First-principles data

With AM05, we obtain for K3 Se1 Ta1 Te3 (R3m, No. 160) (uniaxial strain ∥ [11̄00]: +0.8%) a calculated Eg^dir of 1.369 eV.

With evGW0@PBEsol, we obtain for Li1 Pt1 Ta1 Zn1 (F4̄3m, No. 216) a calculated Eg^dir of 1.713 eV.

Calculations on Cs1 F3 Sn1 (R3c, No. 161) with evGW0@PBEsol yield a calculated Eg^dir of 6.582 eV.

With HSE06, we obtain for Cd2 Te3 Zn1 (Cmc2₁, No. 36) a calculated Eg^dir of 1.694 eV.

Calculations on K3Cu3P2 (R-3m) (at 2 GPa) with DD-PBE0 yield a calculated Eg^dir of 2.153 eV.

Calculations on Al1 O1 P1 S3 (P1, No. 1) with r2SCAN yield a calculated Eg^dir of 3.509 eV.

Calculations on S1 Se1 Si1 (Ima2, No. 46) (external pressure of 4 GPa) with evGW@r2SCAN yield a calculated Eg^dir of 4.236 eV.

Calculations on ordered Al₀.₅In₀.₅N (P4̄m2, No. 115) (uniaxial strain ∥ [100]: +2%) with WC yield a calculated Eg^dir of 1.016 eV. In experiments on Al0.5In0.5N (alloy, wurtzite, P63mc), the optical gap is 2.56 eV (film, sputtered on sapphire, degenerate n-type 10^20-10^21 cm-3, Burstein-Moss shifted).

With mBJ, we obtain for MgZn2S3 (P3m1) a calculated Eg^dir of 3.905 eV.

Calculations on Ba1 Mg1 Te3 Zn1 (Cmcm, No. 63) with PBEsol yield a calculated Eg^dir of 0.236 eV.

Calculations on 2H-GaS (uniaxial strain ∥ [0001]: +2.25%) with HSE06+D3(BJ) yield a calculated Eg^dir of 2.927 eV. In the lab, unstrained GaS (P63/mmc) shows a smallest direct gap of 2.92 eV (modulated reflectance at room temperature).

Calculations on La2 Se3 (P2₁/m, No. 11) with HISS yield a calculated Eg^dir of 2.494 eV. As measured, La2 Se3 (I-43d) has a band gap of 2.3 eV.